Computed values

## InZnBiS4 in Imma, no. 74, at 300 K
r²SCAN results
κ_lat: 2.6 W/(m·K)
isotopically pure lattice thermal conductivity: 2.6 W/(m·K)
lattice contribution to the thermal conductivity with 100 nm grains: 1.5 W/(m·K)
lattice heat diffusivity: 1.6 mm²/s
ρc_v: 1.66 MJ/(m³ K)
anharmonic phonon linewidth as a percentage of phonon frequency (weighted by heat capacity): 4.2

## CrCuSrS3 in P2_1/m, no. 11, at 300 K
r²SCAN results
κ_lat: 3.0 W/(m·K)
isotopically pure lattice thermal conductivity: 3.0 W/(m·K)
lattice contribution to the thermal conductivity with 100 nm grains: 2.0 W/(m·K)
lattice heat diffusivity: 1.5 mm²/s
ρc_v: 1.98 MJ/(m³ K)
anharmonic phonon linewidth as a percentage of phonon frequency (weighted by heat capacity): 2.5

## Ca2Ge3O8 in C2/m, no. 12, at 600 K
r²SCAN results
lattice thermal conductivity along the a axis: 3.6 W/(m·K)
b-axis lattice thermal conductivity: 3.4 W/(m·K)
κL along c: 5.0 W/(m·K)

## beta-erbium disilicate, at 300 K
r²SCAN results
κ_lat: 8.5 W/(m·K)
isotopically pure lattice thermal conductivity: 8.6 W/(m·K)
lattice contribution to the thermal conductivity with 100 nm grains: 5.1 W/(m·K)
lattice heat diffusivity: 3.8 mm²/s
ρc_v: 2.23 MJ/(m³ K)
anharmonic phonon linewidth as a percentage of phonon frequency (weighted by heat capacity): 1.7
lab value: thermal conductivity 4.6 W/(m K) (polycrystal, 295 K, steady-state thermoreflectance)